Simulation summary

formula	symmetry	case	method	remark	result	experimental value
Au₂InTa₂	I4/mmm	on the lattice of Ta2Rh2In	DFT-r2SCAN	-	mean distance to the nearest neighbour 2.781 Å; mean distance from the Au site to its 13 nearest neighbours 2.957 Å	-
LaCu2BiO2Se2	P4mm	-	rMS-RPBEl	-	volume 17.8 Å³/atom	-
S₂SeSi₂	Cc	-	DFT-PBEsol	without LO-TO splitting	top optical phonon 562 cm-1	-
CCrFe₂Sn	P4/mmm	-	PET-OMat-S (machine-learned potential)	-	elastic constant C44 76.01 GPa; Poisson's ratio (Hill average) 0.222; longitudinal speed of sound in a polycrystal 5.460 km/s; transverse speed of sound in a polycrystal 3.265 km/s; elastic Debye temperature 472.7 K	-
Au4CuSn3	Pmm2	-	r2SCAN+SOC	-	energy of formation -0.04 eV/atom	-
NbRuNiAl	I-4m2	at 2 GPa	DFT-r2SCAN	-	volume 13.9 Å³/atom	-
Br₄HgPbTl₂	C2/m	-1.5% biaxial strain in the (010) plane	DFT-PBEsol	without LO-TO splitting	top optical phonon 131 cm-1	-
Au₃LaLuSc	I4/mmm	-	MACE-MPA-0 (machine-learned potential)	-	bulk modulus 84 GPa	-
Mg₂PtSnSr	Fmm2	-	HSE03	-	volume 25.0 Å³/atom	-
AuGaSeTe	I2₁2₁2₁	-	vdW-DF3-opt2	-	volume 27.6 Å³/atom	-
BiS₃Y	P2₁/m	-	DFT-r2SCAN	-	mean distance from Bi to its 3 nearest neighbours 2.633 Å	-
AsBiCaMgSr	Cmc2₁	-	GLLB-SC	-	hole mass (harmonic mean over directions) 0.354 m_e	-
WCoPt	Imm2	+1% uniaxial strain along [010]	DFT-r2SCAN	-	lattice constant a 2.694 Å; lattice constant b 3.740 Å; lattice constant c 8.141 Å; density 17.73 g/cm³; mean distance to the nearest neighbour 2.618 Å; shortest distance from Pt to its first shell of neighbours 2.628 Å	-
hcp Hf	P63/mmc	-1% biaxial strain in the (10-10) plane	DFT-r2SCAN	-	lattice constant c 4.989 Å; density 13.44 g/cm³; mean distance to the nearest neighbour 3.097 Å; shortest distance from Hf to its first shell of neighbours 3.097 Å; longest distance from Hf to its first shell of neighbours 3.208 Å; strain normal to the (10-10) plane 0.722 %	unstrained Hf (P63/mmc): a = 3.195, c = 5.051 Å; unstrained Hf (hexagonal, P63/mmc): density = 13.28 g/cm³ (293 K)
cubic CeO₂	-	-	DFT-PBEsol	without LO-TO splitting	top optical phonon 436 cm-1	highest zone-centre phonon = 464 cm⁻¹ (cubic fluorite, ceramic, 300 K, Raman scattering)
Al₂GaP₃	Cmc2₁	-	GFN1-xTB (tight binding)	-	volume 21.8 Å³/atom	-
WPd3	I4/mmm	-	r2SCAN+SOC	-	density of states within about 0.2 eV of the Fermi level 0.609 states/eV per atom; mean Fermi velocity 4.006 10⁵ m/s	-
CuMnP₂Sr	I4̄m2	-	DFT-r2SCAN	not the ground state; doubtful	energy of formation -0.82 eV/atom	-
InAsS3	C2/m	on the lattice of InSbS3	PET-OMAD-S+D3(BJ) (machine-learned potential)	without LO-TO splitting	top optical phonon 325 cm-1	-
NaO₂Sm	I4₁/amd	-	r2SCAN+SOC	-	net moment 1.25 μB/atom	-
CaGa₃Zn	I4̄m2	-	BEEF-vdW	without LO-TO splitting	top optical phonon 224 cm-1	-
AuTaZn₂	Fm3̄m	-	DFT-HSE06	-	bulk modulus 148 GPa	-
Bi₂CdSe₂Te₂	C2	on the lattice of CdIn2Te2Se2	DFT-r2SCAN	-	lowest optical phonon at the zone centre (negative if imaginary) -29.80 cm⁻¹	-
C₂GeSi₅	R3m	-	DFT-r2SCAN	-	lowest optical phonon at the zone centre (negative if imaginary) 85.01 cm⁻¹	-